Compound & Symmetry & Case & Theory & Volume [Å³ per atom] & experimental value \\
\hline
rubidium gold fluoride RbAuF6 & R-3 & - & SevenNet-0+D3(BJ) (machine-learned potential) & 17 & - \\
barium strontium calcium antimonide BaSrCa2Sb2 & I4mm & - & r²SCAN+SOC & 36 & - \\
LaNiGa3 intermetallic & I-4m2 & - & LDA & 18 & - \\
MgAuIn intermetallic & F-43m & - & PBEsol & 22 & - \\
barium aluminum niobium oxide Ba2AlNbO6 & P4/mmm & - & r²SCAN+rVV10 & 13 & - \\
lanthanum platinum silicide LaPt2Si2 & I4/mmm & - & SevenNet-0 (machine-learned potential) & 19 & - \\
RhAsSe & Pmn21 & - & PBEsol & 18 & - \\
rubidium tin bromide Rb2SnBr6 & I4/m & - & PET-OMat-S (machine-learned potential) & 38 & - \\
MgAl2O4 & Cmcm & +1% uniaxial strain along [001] & TM & 9 & unstrained MgAl2O4 (Fd-3m): volume = 9.87 Å³/atom (diffraction) \\
cadmium oxide CdO & Fm-3m & - & mBEEF & 13 & volume = 12.94 Å³/atom (diffraction) \\
In2Ge2S7 & C2/m & - & PBEsol & 24 & - \\
MgCu2SnSeTe3 & Cm & - & HSE06 & 29 & - \\
K2FeGeTe4 & I-42m & - & M06-SX & 33 & - \\
Hg2Cd3S5 & R3m & - & PBEsol & 25 & - \\
K4OBrI & I4mm & - & PBEsol & 32 & - \\
In3AlN3P & P3m1 & - & PBEsol & 16 & - \\